Computed values

[vdW-DF-cx] monoclinic TlCdFBr2 (P2_1/m, no. 11), ε_biax = +1% in the (001) plane: volume = 27.1 Å³ per atom
[MS-B86bl] rhombohedral LaScO2 (R-3m, no. 166): volume = 19.8 Å³ per atom
[PET-OMat-S (machine-learned potential)] ScAlN2 (I41/amd): volume = 10.1 Å³ per atom
[PBEsol] orthorhombic ScHf3Ti2 (Amm2, no. 38): volume = 20.1 Å³ per atom
[PBEsol] tetragonal ordered AgIn0.5Ga0.5Te2 (I-4, no. 82): volume = 31.4 Å³ per atom
[HSE06] Cd4SnGeO8 (C2/m), +0.5% biaxial strain in the (010) plane: volume = 13.4 Å³ per atom
[r2SCAN] rhombohedral Ga3Al2P4N (R3m, no. 160): volume = 18.6 Å³ per atom
[SOGGA] tetragonal ordered BiOCl0.5Br0.5 (P4mm, no. 99): volume = 19.3 Å³ per atom
[r2SCAN+rVV10] orthorhombic Hf3MoN4 (Pmm2, no. 25): volume = 11.1 Å³ per atom
[r2SCAN] trigonal AlSiCN (P3m1, no. 156), ε_biax = +2.4% in the (0001) plane: volume = 10.8 Å³ per atom
[HSE06+D3(BJ)] trigonal Hf2ZrS4Te2 (P3m1, no. 156), P = 1 GPa: volume = 22.9 Å³ per atom
[PBEsol] hexagonal CsNaS (P-6m2, no. 187): volume = 31.3 Å³ per atom [experiment: CsNaS (P4/nmm): volume 30.43 Å³/atom (diffraction)]
[HSE06] rhombohedral ordered Zn0.25Cd0.75Se0.25Te0.75 (R3m, no. 160): volume = 32.2 Å³ per atom
[r2SCAN+SOC] monoclinic PdPtZn10 (C2/m, no. 12): volume = 13.9 Å³ per atom
[PET-OMat-S (machine-learned potential)] rhombohedral ordered Cd0.2Zn0.8S0.2Se0.8 (R3m, no. 160): volume = 24.1 Å³ per atom
[r2SCAN+SOC] ZrTaZn (Imma): volume = 18.6 Å³ per atom